GGA-PBEsol predicts that the (110) facet of Ti3NbN4 (P4/mmm, #123) (4.3 Å slab) has a work function of 2.68 eV.
GGA-PBE predicts that the (010) surface of Pt3Se4Te2 (C2/m) (3.9 Å film) has a work function of 5.19 eV.
When Au (fcc, Fm-3m) is measured, the work function is 5.2 eV (single crystal, (110) face). optB88-vdW predicts that the (110) facet of body-centered cubic Au (6.9 Å slab) has a work function of 5.34 eV.
vdW-DF2 predicts that the (11-20) surface of CuCrS2 (R3m) (6.9 Å film) has a work function of 5.00 eV.
WC predicts that the (11-20) facet of Ti2CN (R-3m, #166) (9.0 Å slab) has a work function of 3.37 eV.
GGA-PBE gives the (010) facet of Zr6CN5 (Cmmm, #65) (6.9 Å slab) a work function of 2.14 eV.
GGA-PBE gives the (11-20) facet of CoAgAs2 (P-3m1, #164) (5.7 Å slab) a work function of 4.78 eV.
GGA-PBE predicts that a sheet of Y2BNBr2 (remark: doubtful) has a work function of 4.70 eV.
GGA-PBEsol predicts that the (100) facet of V3RuCo2Si3 (Imm2, #44) (7.7 Å slab) has a work function of 4.49 eV.
GGA-PBE gives the (110) surface of B2 CoFe (Pm-3m) (6.0 Å film) a work function of 4.83 eV.
In experiments on TaS2 (P63/mmc), the work function is 5.6 eV. LDA gives a sheet of 3R-TaS2 (R3m) (1 layer) a work function of 6.17 eV.
GGA-PBE predicts that the (001) surface of rock-salt SnP (Fm-3m) (16.8 Å film) has a work function of 4.34 eV.
r2SCAN+rVV10 gives the (010) facet of FeCoB2 (Amm2, #38) (8.6 Å slab) (remark: doubtful) a work function of 4.60 eV.
GGA-PBE gives substitutional Pb on the In site (next to 1 S and 3 Se) in a sheet of In2SSe2 (12.5% Pb doping) (remark: doubtful) a work function of 5.83 eV.
rSCAN gives the (110) facet of VAu4 (I4/m, #87) (9.2 Å slab) a work function of 4.96 eV.
GGA-PBEsol predicts that a (0001) film of Sb (about 15 Å thick, with Sn for the outermost Sb) has a work function of 4.61 eV.
GGA-PBE gives the (010) facet of ordered NbW0.5Mo1.5 (Cmm2, #35) (9.0 Å slab) a work function of 4.53 eV.
optB88-vdW predicts that a sheet of ordered W0.5Mo0.5O3 (Amm2, #38) (number of layers: 1) (remark: doubtful) has a work function of 8.30 eV.
GGA-PBE predicts that the (100) facet of VMnP (P4/nmm, #129) (6.9 Å slab) (remark: doubtful) has a work function of 4.32 eV.
r²SCAN predicts that the (001) facet of LaNiSi2 (Cmcm, #63) (8.2 Å slab) has a work function of 3.79 eV.
As measured, Pb (Fm-3m) has a work function of 4.25 eV. GGA-PBE predicts that the (0001) facet of hcp Pb (8.9 Å slab) has a work function of 4.09 eV.
GGA-PBEsol predicts that a (11-20) film of CaAl2Si2 (about 8 Å thick, with lithium in place of the outermost calcium) has a work function of 4.85 eV.
GGA-PBEsol predicts that the (100) surface of Co2Pt3Ni (C2/m) (6.5 Å film) has a work function of 5.46 eV.
r²SCAN gives substitutional Pb on the In site (next to 1 In, 1 S and 2 Se) in a sheet of In3GaSe3S (8.33% Pb doping) a work function of 5.00 eV.